{"compound": "PtPb", "space_group": "P63/mmc", "method": "HSEsol", "energy of formation [eV per atom]": -0.35, "experiment": "formation enthalpy -69 kJ/mol (give or take 0.034, by direct synthesis calorimetry)"}
{"compound": "SrTa2O6", "space_group": "Pnma", "method": "revPBE", "volume [Å³ per atom]": 13.8, "experiment": "volume 13.12 Å³/atom (diffraction)"}
{"compound": "FeTe2O5Br", "space_group": "P21/c", "method": "r2SCAN meta-GGA", "lattice constant a [Å]": 13.525, "lattice constant b [Å]": 6.624, "lattice constant c [Å]": 14.435, "cell angle β [degrees]": 108.10}
{"compound": "cubic yttria", "method": "PBE0", "isotropic shear modulus [GPa]": 68.1, "isotropic Young's modulus [GPa]": 177, "isotropic Poisson's ratio": 0.302, "elastic constant C11 [GPa]": 226, "elastic constant C12 [GPa]": 111, "elastic constant C13 [GPa]": 111, "experiment": "shear modulus 65 GPa, Young's modulus 176 GPa (polycrystal, compiled measured moduli), Poisson's ratio 0.31 (ceramic), C11 224 GPa (cubic), C12 101 GPa (cubic, single crystal, 298 K)"}
{"compound": "zirconium triiodide (ZrI₃)", "space_group": "Pmmn", "method": "r2SCAN+D4", "energy of formation [eV per atom]": -1.13, "experiment": "ZrI3 (phase not stated): formation enthalpy -397.48 kJ/mol (298 K)"}
{"compound": "dwornikite (NiSO₄·H₂O)", "method": "r2SCAN+U", "isotropic shear modulus [GPa]": 33.7, "isotropic Young's modulus [GPa]": 86.8, "isotropic Poisson's ratio": 0.288, "elastic constant C11 [GPa]": 165, "elastic constant C12 [GPa]": 71.1, "elastic constant C13 [GPa]": 40.3}
{"compound": "wurtzite ZnO", "space_group": "P63mc", "method": "RPBE", "energy of formation [eV per atom]": -1.31, "experiment": "formation enthalpy -1.803 eV/atom (zincite, 298 K)"}
{"compound": "NaInO2", "space_group": "R-3m", "method": "HSE06+D3", "calculated least direct gap [eV]": 3.90, "experiment": "band gap 3.9 eV (powder)"}
{"compound": "O'3-sodium nickel oxide", "space_group": "C2/m", "method": "PBE+D3", "spin moment of Ni [μB]": 0.71, "experiment": "ordered moment 1 μB (monoclinic Jahn-Teller distorted layered structure, powder, for Ni, neutron diffraction)"}
{"compound": "α-Sr3(PO4)2", "space_group": "R-3m", "method": "r2SCAN meta-GGA", "energy of formation [eV per atom]": -3.16, "experiment": "formation enthalpy -4129 kJ/mol (298 K)"}
{"compound": "Sb2O5", "space_group": "C2/c", "method": "HSE06 hybrid DFT", "calculated least direct gap [eV]": 2.44}
{"compound": "wurtzite BeO", "space_group": "P63mc", "method": "LAK", "isotropic shear modulus [GPa]": 171, "isotropic Young's modulus [GPa]": 407, "isotropic Poisson's ratio": 0.192, "elastic constant C11 [GPa]": 464, "elastic constant C12 [GPa]": 114, "elastic constant C13 [GPa]": 82.9, "experiment": "shear modulus 162 GPa (bromellite, isotropic average), Young's modulus 310 GPa (ceramic), Poisson's ratio 0.26 (hexagonal, ceramic, 99.5% pure), C11 461 GPa (bromellite), C12 126.5 GPa (wurtzite, 298 K, ultrasonic), C13 88.48 GPa (hexagonal, single crystal, 298 K)"}
{"compound": "zincospiroffite (O₈Te₃Zn₂)", "method": "r2SCANh", "calculated least direct gap [eV]": 4.71}
{"compound": "Ga₂GeNa₂S₆", "space_group": "Fdd2", "system": "on the r2SCAN structure", "method": "G0W0@PBE", "calculated band gap [eV]": 4.23, "experiment": "band gap 3.29 eV (orthorhombic)"}
{"compound": "AsISe", "space_group": "P2₁/c", "method": "r2SCAN-L", "energy of formation [eV per atom]": -0.18}
{"compound": "rutile iron(II) fluoride", "method": "DFT (PBE)", "volume [Å³ per atom]": 12.5, "experiment": "volume 12.16 Å³/atom (diffraction)"}
{"compound": "chalcopyrite magnesium silicon phosphide", "method": "AM05", "volume [Å³ per atom]": 20.8, "experiment": "volume 20.65 Å³/atom (diffraction)"}
{"compound": "rubidium chlorate (RbClO₃)", "space_group": "R3m", "method": "AM05", "remark": "it relaxed far from the starting structure", "lattice constant a [Å]": 5.985, "lattice constant c [Å]": 9.646, "experiment": "a = 6.09, c = 8.13 Å (G0_7 type)"}
{"compound": "B₆BrK₃O₁₀", "space_group": "R3m", "system": "on the r2SCAN structure", "method": "CAM-B3LYP", "calculated band gap [eV]": 9.58}
{"compound": "BGSe (BaGa₄Se₇)", "space_group": "Pc", "method": "vdW-DF2", "calculated least direct gap [eV]": 1.02, "experiment": "band gap 2.91 eV (80 K)"}
{"compound": "Fe2SiO4", "space_group": "Pnma", "method": "LAK", "remark": "in its own antiferromagnetic order", "net moment [μB per atom]": 0.00}
{"compound": "EuLiPSe₄", "space_group": "Ama2", "method": "DFT-LDA", "energy of formation [eV per atom]": -0.91}
{"compound": "FePS3", "space_group": "C2/m", "method": "AM05", "remark": "it relaxed far from the starting structure", "spin moment of Fe [μB]": 3.19, "experiment": "ordered moment 4.52 μB (monoclinic layered, single crystal, for Fe, 2 K, single-crystal neutron diffraction)"}
{"compound": "monoclinic zirconium dioxide", "space_group": "P2₁/c", "method": "revTPSS", "lattice constant a [Å]": 5.140, "lattice constant b [Å]": 5.262, "lattice constant c [Å]": 5.301, "cell angle β [degrees]": 99.19, "experiment": "a = 5.151, b = 5.212, c = 5.317 Å (high-resolution neutron powder diffraction, on the paper's own axes)"}
{"compound": "Hg2SO4", "space_group": "P2/c", "method": "r2SCAN+D3", "volume [Å³ per atom]": 16.6, "experiment": "volume 16.59 Å³/atom (295 K, diffraction)"}
{"compound": "zirconium trichloride (ZrCl₃)", "space_group": "P6₃/mcm", "method": "B3LYP", "remark": "it relaxed far from the starting structure", "calculated least direct gap [eV]": 1.57}
{"compound": "B2 IrLu", "space_group": "Pm3̄m", "method": "DFT-LDA", "volume [Å³ per atom]": 17.7, "experiment": "volume 18.46 Å³/atom (diffraction)"}
{"compound": "molybdenum pentafluoride (MoF₅)", "space_group": "C2/m", "method": "BLYP", "remark": "it relaxed far from the starting structure", "volume [Å³ per atom]": 61.0, "experiment": "volume 14.65 Å³/atom (diffraction)"}
{"compound": "HoIr", "space_group": "Pm3̄m", "method": "RPBE", "lattice constant a [Å]": 3.437, "experiment": "a = 3.383 Å (CsCl type)"}
{"compound": "AgBiP2Se6", "space_group": "R-3", "method": "r2SCAN+D4", "calculated least direct gap [eV]": 1.72, "experiment": "smallest direct gap 1.67 eV (20 K, micro-thermoreflectance)"}
{"compound": "NaS₂Yb", "space_group": "R3̄m", "method": "DFT (PBE)", "remark": "in its own antiferromagnetic order", "net moment [μB per atom]": 0.00, "experiment": "saturation moment per atom 0.4 μB (in a saturating field, in the basal plane, high-field magnetization)"}
{"compound": "sodium trititanate (Na₂Ti₃O₇)", "space_group": "P2₁/m", "method": "SCAN", "lattice constant a [Å]": 8.513, "lattice constant b [Å]": 3.778, "lattice constant c [Å]": 9.113, "cell angle β [degrees]": 101.73}